With r²SCAN, we obtain for a neutral F interstitial in H2PbAlO2F3 (space group P-1) (36-atom cell) a theoretical largest spacing between adjacent energy levels near the Fermi level of 4.671 eV and a theoretical ε(lowest unoccupied) − ε(highest occupied) of 0.387 eV.
With r²SCAN, we obtain for rhombohedral YMg₁₅C₁₆N₃₂ (space group R-3m, no. 166) a lattice parameter along the a axis of 13.12 angstrom and a cell parameter along the c axis of 14.24 angstrom.
With r²SCAN, we obtain for the (11-20) surface of TiNbCAs (space group P-3m1) (8.1 Å film) a surface formation energy of 2.3 J/m^2.
Calculations on a sheet of orthorhombic CaSn₂S₅ (space group Pmmn, no. 59) (2 layers) with HSE06+D3(BJ) yield a theoretical minimum direct energy gap of 2.320 eV and an orientationally averaged effective hole mass (harmonic average) of 0.669 mₑ.
With HSE, we obtain for a Cu dopant on a Li site in ferroelectric LiNbO₃ (space group R3c, no. 161) (12.5% Cu) a theoretical largest spacing between adjacent energy levels near the Fermi level of 2.985 eV and a theoretical ε(lowest unoccupied) − ε(highest occupied) of 2.985 eV. In the lab, undoped LiNbO3 (R3c) shows a band gap of 4.0 eV (approximate value).
With HSE, we obtain for tetragonal FeCu₄S₄ (space group I-42m, no. 121) a theoretical bandgap energy of 0.0 eV.
With HSE, we obtain for Al substituting for Ga (site 3 of 4) in Ga2PAs (space group P1) (under +2% of biaxial strain in the (010) plane ({110} on the underlying cubic axes), 1 in 16) (remark: doubtful: it includes the strain energy of another functional's geometry) an energy of substitution of -0.4 eV.
With PET-OMat-S (machine-learned potential), we obtain for monoclinic Sc₂V₂As₃PO₁₆ (space group Cm, no. 8) a V/N of 12 Å3/atom.
With GGA-PBEsol, we obtain for a (110) film of Fe₅WSi₄ (about 8 Å thick (on the ordered crystal's own axes)) a lattice parameter along the a axis of 3.843 angstrom, a b of 14.46 angstrom, a mean nearest-neighbour (NN) spacing of 2.352 angstrom and a thickness t measured between outermost atomic centres of 6.040 angstrom.
Calculations on a Sb dopant on an As site (next to 3 Hf and 3 Y) in rhombohedral Y₅Hf₃As₈ (space group R-3m, no. 166) (1 in 16) with LDA (remark: doubtful: it includes the strain energy of another functional's geometry) yield an energy of substitution of 1.2 eV.
With MACE-MPA-0 (machine-learned potential), we obtain for tetragonal IrCuZnGa (space group I-4m2, no. 119) (remark: without LO-TO splitting) a maximum zone-center phonon frequency (no LO-TO splitting) of 174 1/cm.
With HSE, we obtain for the (100) face of orthorhombic CsPbBr₃ (space group Cmcm, no. 63) (6.7 Å film) a mean nearest-neighbour (NN) spacing of 3.070 angstrom, a film thickness measured between the outermost atomic centers of 6.779 angstrom and a minimum atomic pair distance r_min of 2.825 angstrom.
Calculations on monoclinic MnCu₂Zn₆ (space group C2/m, no. 12) with r²SCAN+rVV10 (remark: not the ground state) yield a DOS within ~0.2 eV of E_F of 0.328 states/eV per atom, a spin polarisation in the vicinity of the Fermi level of -27.91 % and a largest on-site spin moment of 3.863 Bohr magnetons.
Calculations on the (001) face of orthorhombic V₃B₃C (space group Cmcm, no. 63) (7.4 Å film) with GGA-PBEsol yield a surface formation energy of 3.9 J/m^2.
Calculations on orthorhombic FeCoNi₄ (space group Pmm2, no. 25) with HSE (remark: doubtful: it includes the strain energy of another functional's geometry) yield a formation energy from the elements of -0.1 eV atom⁻¹.
Calculations on CuPS3 (space group C2/m) with HSE yield a theoretical bandgap energy of 1.9 eV. In the lab, CuPS3 (P42/mnm) shows a band gap of 2.2 eV (298 K, UV-vis diffuse reflectance).
With r²SCAN, we obtain for the (100) face of tetragonal CaRhPtGa₂ (space group P4/nmm, no. 129) (6.4 Å film) a theoretical bandgap energy of 0.0 eV.
With r²SCAN, we obtain for the (11-20) surface of Zr4CuC2N (space group R-3m) (8.2 Å film) a mean nearest-neighbour (NN) spacing of 2.254 angstrom, a film thickness measured between the outermost atomic centers of 6.668 angstrom and a minimum atomic pair distance r_min of 2.125 angstrom.
Calculations on AlGaS3 (space group Cc) with r²SCAN yield an incompressibility of 34 GPa.
Calculations on a Li dopant on a Cu site in trigonal HfCuSn (space group P31m, no. 157) (1 in 9) with SOGGA yield a DOS within ~0.4 eV of E_F of 0.456 states/eV per atom.
Calculations on HoOH (space group F-43m) with r²SCAN+SOC yield a largest on-site spin moment of 3.817 Bohr magnetons and a maximum magnitude of the site-projected orbital moment of 0.978 Bohr magnetons.
Calculations on Pd8AgTe2 (space group C2/m) with PET-MAD-S 1.6 (machine-learned potential) yield a lowest Γ-point phonon frequency excluding acoustic modes (imaginary reported as negative) of 61.69 1/cm.
Calculations on an As dopant on a Te site (next to 2 Sb and 1 Sc) in triclinic ScSbSe₂Te (space group P1, no. 1) (1 in 6) with LDA (remark: doubtful: it includes the strain energy of another functional's geometry) yield an energy of substitution of 0.8 eV.
With r²SCAN, we obtain for a (11-20) film of Hf₄Sb₂AsP (about 8 Å thick) a DOS within ~0.2 eV of E_F of 0.556 states/eV per atom.
Calculations on orthorhombic TiTaCo₂Al₄ (space group Pmm2, no. 25) with GGA-PBEsol yield a lattice parameter along the a axis of 2.886 angstrom, a b of 4.316 angstrom, a cell parameter along the c axis of 8.933 angstrom, a mass per unit volume of 6.784 g/cm³, a mean nearest-neighbour (NN) spacing of 2.494 angstrom and an avg. distance from Al to its 12 NNs of 2.747 angstrom.
With GGA-PBEsol, we obtain for Hg2ZnSTe2 (space group I-4m2) a theoretical ε(lowest unoccupied) − ε(highest occupied) of 0.000 eV.
With HSE, we obtain for a P dopant on a Se site in a sheet of PtTa₂S₄Se₂ (1 in 10) (remark: doubtful) a work function of 5.4 eV.
Calculations on the (100) surface of BaY2NiO5 (space group Immm) (7.5 Å film) with PBEsol+DMFT (remark: not the ground state) yield a theoretical bandgap energy of 3.2 eV. In the lab, bulk BaY2NiO5 (Immm) shows a band gap of 2.3 eV (photoemission and inverse photoemission).
With HSE, we obtain for a Ga dopant on a Si site in tetragonal Rh₂AgSi (space group P4/mmm, no. 123) (1 in 8) a DOS within ~0.4 eV of E_F of 0.345 states/eV per atom.
Calculations on a Rh dopant on a Cd site in chalcopyrite CdSiAs₂ (space group I-42d, no. 122) (1 in 8) with HSE (remark: doubtful) yield a theoretical largest spacing between adjacent energy levels near the Fermi level of 0.293 eV. Experimentally, undoped CdSiAs2 (chalcopyrite, I-42d) has a band gap of 1.55 eV.
Calculations on the neutral Sb vacancy in tetragonal Ta₂NbSb (space group P4₂/mmc, no. 131) (32-atom cell) with vdW-DF3-opt2 yield a DOS within ~0.4 eV of E_F of 0.876 states/eV per atom.
Calculations on the (100) face of tetragonal ZrPt₇Si₂ (space group I4/mmm, no. 139) (7.9 Å film) with r²SCAN yield a theoretical bandgap energy of 0.0 eV.